DFT results

PET-OMat-S (machine-learned potential) gives GaAl4N5 (Immm) (remark: without LO-TO splitting) a maximum zone-center phonon frequency (no LO-TO splitting) of 756 cm^-1. DFT-r2SCAN gives NaAuS3 (C2/c) an electron band mass of 0.54 m_e. DFT-PBEsol gives TiNbAu (P-3m1) a C33 of 279.7 GPa, a C44 of 61.67 GPa, a directionally averaged bare plasma frequency of 2.676 eV, an in-plane Drude plasma frequency of 2.605 eV, a Drude plasma energy ħω_p along the c axis of 2.812 eV and a mean ρ0 × λ over crystal directions of 17.27 10⁻¹⁶ Ω m². HSEsol predicts that BaTiF6 (Fm-3m) has a theoretical minimum direct energy gap of 7.377 eV, a Hill shear modulus of 16.25 GPa, a Young's modulus E in the Hill approximation of 43.70 GPa, a C11 of 118.5 GPa, a C12 of 10.86 GPa and a C44 of 5.06 GPa. optB88-vdW gives MgGeSe2 (R-3m) a theoretical band gap Eg of 0.93 eV. PBEsol on HSE06 bands + SOC gives Ga2SeS (R3m) ((0001) plane strained biaxially by -1%) an electron mobility averaged over all directions at 300 K of 104.6 cm²/(V s), an electron mobility (strain-plane average, 300 K) of 101.7 cm²/(V s), an electron mobility μ⊥ (perpendicular to the strained plane, T = 300 K) of 110.6 cm²/(V s), a direction-averaged hole drift mobility at 300 K of 74.94 cm²/(V s), a mean mobility of holes parallel to the strained plane at 300 K of 23.81 cm²/(V s) and an out-of-plane hole mobility at 300 K (normal to the strain plane) of 177.2 cm²/(V s). In experiments on Ga2SeS (alloy, P63/mmc), the electron mobility is 80 cm²/(V s) (1.5e+12 carriers per cm³, 295 K, Hall mobility, Hall effect). MACE-MPA-0 (machine-learned potential) predicts that Lu4Ti2MgZnN2 (I4/mmm) has a ΔEf of -0.80 eV/atom. DFT-PBEsol predicts that InAlSb2 (Pmm2) (remark: without LO-TO splitting) has a maximum zone-center phonon frequency (no LO-TO splitting) of 317 cm^-1. DFT-PBEsol predicts that CoGeSTe (Cm) has a softest optical mode frequency at q = 0 (negative if unstable) of -39.22 cm^-1. DFT-PBEsol predicts that In3AsO4 (P63) has a harmonic average of the effective mass of holes over crystal directions of 0.527 m_e, a Hill shear modulus of 12.20 GPa, a Young's modulus E in the Hill approximation of 28.74 GPa, a C11 of 23.13 GPa and a C12 of 4.68 GPa. DFT-PBEsol predicts that Na2TlPSe4 (I-42m) (remark: doubtful) has a softest optical mode frequency at q = 0 (negative if unstable) of 23.67 cm^-1. r2SCAN+D3(BJ) predicts that Ba2InO3Br (P4/nmm) ((001) plane strained biaxially by -2%) has a cell volume per atom of 19.6 Å3/atom.